Calculated properties

Crystal & Symmetry & Case & Functional & Remark & Result & expt. \\
\hline
Rb2MgCl2I2 & I4/mmm & (100) surface, 12.7 Å thick film & r2SCAN+rVV10 & - & calculated E_gap 3.92 eV & - \\
hexagonal GeSb4Te7 & P-3m1 & Se substituting for Sb (site 1 of 2), 1 in 16 & r2SCAN+rVV10 & - & substitution energy E_sub 1.17 eV & - \\
W6Mo3Cr3C7N5 & P1 & - & DFT-HSE06 & - & DOS near EF (about ±0.4 eV) 0.260 states/eV per atom & - \\
HfPt3S8 & C2/m & 2D slab, 2 monolayers & DFT (LDA) & - & ionization potential 6.30 eV & - \\
Sc3SeS2 & Immm & (001) surface, 5.6 Å thick film & r2SCAN+SOC & - & vacuum work function 2.73 eV & - \\
K2MgGeSe4 & - & (100)-oriented film, around 12 Å in thickness, indices relative to the ordered structure's axes, outermost Se exchanged for S & DFT-HSE06 & - & electron affinity (EA) 3.02 eV & - \\
kesterite copper zinc germanium sulfide & - & Se substitutional on Ge, substitution level 1/4 & r2SCAN0 & - & calculated maximum bandgap in the neighbourhood of the Fermi energy 1.707 eV; calculated energy gap between occupied and unoccupied states 1.707 eV & undoped Cu2ZnGeS4 (kesterite, I-4): band gap = 1.85 eV (direct) \\
NaCl-type indium phosphide & - & Au substitutional on In, substitution level 1/27 & DFT-PBEsol & doubtful & DOS near EF (about ±0.4 eV) 0.421 states/eV per atom & - \\
silver thiophosphate & Pmn2_1 & Cr substitutional on P, substitution level 1/4 & DFT-r2SCAN & - & calculated maximum bandgap in the neighbourhood of the Fermi energy 0.842 eV; calculated energy gap between occupied and unoccupied states 0.075 eV & undoped Ag3PS4 (Pmn21): band gap = 2.43 eV (powder, diffuse reflectance) \\
ordered Cs0.5K0.5HBr2 & I422 & - & PET-MAD-S 1.6 (machine-learned potential) & - & bulk modulus K 12 GPa & - \\
Cr4Ga & I4/m & - & SevenNet-l3i5 (machine-learned potential) & - & volume per atom 12.3 Å3/atom & - \\
CeTi2O6 & P-31m & - & DFT-PBEsol & - & bulk modulus K 178 GPa & - \\
ScPd4As2 & P4_2/mnm & - & PET-OMAD-S (machine-learned potential) & - & bulk modulus K 142 GPa & - \\
Au2AgZn4 & R-3m & - & SevenNet-l3i5 (machine-learned potential) & - & formation energy -0.18 eV/atom & - \\
Pt4Au & - & (101)-oriented film, around 10 Å thick, {531} surface in the parent cubic setting, substitutional Cu on the outermost Pt sites & DFT-HSE06 & - & calculated E_gap 0.00 eV & - \\
ordered In0.125Ga0.875P0.625As0.375 & Pm & - & PBEsol+D3(BJ) & - & calculated maximum bandgap in the neighbourhood of the Fermi energy 0.877 eV; calculated energy gap between occupied and unoccupied states 0.877 eV & - \\
NbWO5 & P4/nmm & - & WC & - & DOS near EF (about ±0.4 eV) 0.278 states/eV per atom & - \\
ScTiPd3Au4 & Cm & - & HSE12 & - & calculated E_gap 0.00 eV & - \\
Co2ZnAl3 & P4/mmm & (101) surface, 10.9 Å thick film & r2SCAN+rVV10 & - & vacuum work function 4.22 eV & - \\
Hf3VFe8 & R3m & neutral vanadium-on-Hf antisite (next to 12 Fe, 1 Hf and 3 V), 36-atom supercell & DFT-r2SCAN & doubtful & DOS near EF (about ±0.4 eV) 0.668 states/eV per atom; spin polarisation in the vicinity of the Fermi level -10.98 %; net spin magnetization integrated over the cell 44.59 μ_B; largest local magnetic moment (spin contribution) 2.555 μ_B & - \\
HfIn2 & I4_1/amd & (001) surface, 20.1 Å thick film & MS-B86bl & - & vacuum work function 3.75 eV & - \\
V3Ga2 & P4/mbm & - & DFT-PBEsol & - & DOS near EF (about ±0.2 eV) 0.527 states/eV per atom; stiffness matrix element C11 207.0 GPa; stiffness matrix element C12 208.1 GPa; stiffness matrix element C13 115.9 GPa; stiffness matrix element C33 261.2 GPa; stiffness matrix element C44 138.8 GPa & - \\
MnCoCdSi & P4mm & (110) surface, 3.9 Å film & DFT-PBEsol & - & DOS near EF (about ±0.2 eV) 1.118 states/eV per atom; spin polarisation in the vicinity of the Fermi level -52.52 %; largest local magnetic moment (spin contribution) 3.107 μ_B & - \\
ordered In0.875Ga0.125P0.5As0.5 & Pmm2 & Se substitutional on As (next to 4 In), substitution level 1/8 & DFT-PBEsol & doubtful & substitution energy E_sub -0.31 eV & - \\
Pb6SSe2Te3 & P1 & neutral Pb vacancy (next to 2 Se and 4 Te), relative to the pure elements, supercell of 24 atoms & PET-MAD-S 1.6 (machine-learned potential) & - & formation energy 1.32 eV & - \\
hafnium diselenide & C2/m & - & r2SCAN+D3(BJ) & - & lattice parameter a 6.495 Å; b lattice parameter 3.758 Å; c-axis lattice parameter 12.74 Å; mass density 7.292 g/cm³; average distance from each atom to its closest neighbor 2.667 Å; mean separation ⟨d⟩ between selenium and its 3 closest neighbors 2.668 Å & HfSe2 (P-3m1): density = 7.46 g/cm³ \\
ordered Mg0.5Cd0.5Se0.75Te0.25 & R3m & - & DFT-HSE06 & - & calculated maximum bandgap in the neighbourhood of the Fermi energy 1.394 eV; calculated energy gap between occupied and unoccupied states 1.394 eV & - \\
Ti2IrPtCu2Al2 & P-4m2 & neutral Pt vacancy, 32-atom supercell & DFT-r2SCAN & - & mean outward NN displacement Δr around the defect -0.070 Å; largest host-atom relaxation distance 0.090 Å & - \\
CaMgNi2In4 & Amm2 & (010) surface, 10.5 Å film & N12 & - & vacuum work function 3.58 eV & - \\
Ag12Ga3Sn & P4/mmm & Li substitutional on Ga (site 2 of 2), substitution level 1/6 & DFT-PBEsol & - & substitution energy E_sub -0.56 eV & - \\
CdI2-type cobalt(II) bromide & - & 2D slab, 1L & DFT-HSE06 & - & ionization potential 7.43 eV & - \\
BaAg2SiSTe3 & Cm & Ge substituting for Si, 1 in 4 & PET-OMAD-S (machine-learned potential) & - & substitution energy E_sub 0.35 eV & - \\